DFT results

A neutral Se monovacancy (V_Se) in stannite CuZn₂InSe₄ was studied in HSE06, where its net magnetic moment of the vacancy supercell relative to the pristine supercell equals 0.00 Bohr magnetons.
monoclinic La₁₂Bi₃NbO₂₈ [#12] was studied in r2SCANh, where its heat of formation equals -3.1 eV/atom.
tetragonal Ga₂SnTe [#122] was studied in a search for surface states (r2SCAN+rVV10) (remark: may differ on a face or cut of like energy; a narrow gap among heavy atoms, without spin-orbit coupling), where its computed surface Eg with a semi-local functional equals 0.37 eV.
In experiments on CuTaS3 (Pnma), the optical gap is 1.0 eV (roughly, at an unstated temperature, by diffuse reflectance, on a powder). orthorhombic CuTaS₃ [#62] was studied in HSE06, where its computed smallest direct band-gap energy Eg,dir equals 1.14 eV.